Simulation summary

Formula  Space group  System  lab value  Method  Remark  Computed energy gap [eV]
Pb2SnS2Se  P3m1  -  -  HSEsol  -  0.52
AlGaPAs  Pm  -  -  GGA-PBEsol  -  1.23
monoclinic Al2Si2O7(001) slab  C2/c, No. 15  4.4 Å film  -  HSE06@PBE  -  5.57
AlBN2  -  2D sheet  -  r²SCAN  -  3.90
wurtzite boron phosphide(10-10) slab  -  11.1 Å film  bulk BP (zinc blende, F-43m): band gap 2.0 eV  HSEsol  -  1.26
rhombohedral Sr2OS(11-20) slab  R-3m, No. 166  7.9 Å film  -  HSE06@PBE  -  3.19
orthorhombic MgZn2O3(010) slab  Imm2, No. 44  14.5 Å film  MgZn2O3 (alloy, P63mc): band gap 3.99 eV (film, optical transmission)  HSE06@PBE  -  3.37
tetragonal palladium monosilicide (PdSi)  P4/nmm, No. 129  (001) facet, 5.0 Å film  bulk PdSi (B31, Pnma): band gap 0 eV (a metal, no gap)  r²SCAN  -  0.00
rhombohedral MgScAlO4  R3m, No. 160  -  -  GGA-PBE  -  4.23
1T-SnSSe  -  2D sheet, 4 layers  SnSSe (alloy, P-3m1): band gap 1.59 eV (nanostructure, diffuse reflectance)  LDA  -  0.39
monoclinic GaAl3S6  Cm, No. 8  -  -  GGA-PBEsol  -  1.68
tetragonal Na2CaV4O12  P4/nbm, No. 125  -  band gap 2.92 eV (powder)  GGA-PBE  -  2.82
SnGe2C3  Imm2  (010) surface, 20.0 Å film, hydrogen-capped  -  HSE06@PBE  -  2.38
HfTiN2  P4/mmm  (110) surface, 8.7 Å film  -  GGA-PBE  -  0.00
monoclinic Ga3AlAs2P2(010) slab  Cm, No. 8  5.9 Å film  -  HSE06@PBE  -  1.03
InBN2  P-4m2  -  -  LDA  -  0.82
trigonal CdHgZnS3  P3m1, No. 156  -  -  revPBE  -  0.61
triclinic In3Al2As4P  P1, No. 1  -  -  HSE06@PBE  -  1.32
Pb3SeTe2  P-3m1  -  -  HSEsol  -  0.88
trigonal Cd2ZnTe3(11-20) slab  P3m1, No. 156  4.6 Å film  -  HSE06@PBE  -  2.72
Co  -  (0001) film, about 12 Å thick, with Ir for the outermost Co  -  GGA-PBE  -  0.00
trigonal TiSnSi2O8  P3, No. 143  -  -  HSE  -  5.41
Mg2ZnO3  -  (001) film, about 9 Å thick ({110} on the underlying cubic axes), with Cd for the outermost Mg  -  PBE+rVV10L  -  0.17
TaNbN2  Imm2  (010) surface, 8.6 Å film  -  HSE  doubtful: the step to a band edge, which was taken from another method's bands, may not hold here  0.00
silver (Ag)  -  slab cut parallel to the (001) plane, about 10 Å thick, with Ni for the outermost Ag  -  GGA-PBE  -  0.00
beta-germanium nitride  -  -  -  HSE  -  3.23
fluorite-type barium fluoride(111) slab  -  14.5 Å film  bulk BaF2 (Fm-3m): band gap 10.5 eV  GGA-PBE  -  6.10
trigonal Nb8CN7  P-3m1, No. 164  -  -  GGA-PBEsol  -  0.00
ilmenite cadmium metastannate(0001) slab  R-3, No. 148  19.7 Å film  bulk CdSnO3 (ilmenite, R-3): band gap 3.07 eV  GGA-PBE  -  1.51
monoclinic In2Ga2P2SbAs  Cm, No. 8  -  -  r²SCAN  -  0.00
monoclinic aluminum tantalate (AlTaO4)  P2/c, No. 13  (001) facet, 9.8 Å film  -  HSE06@PBE  -  4.88
GaAlAs2  P3m1  (11-20) surface, 6.0 Å film  -  GGA-PBE  -  0.88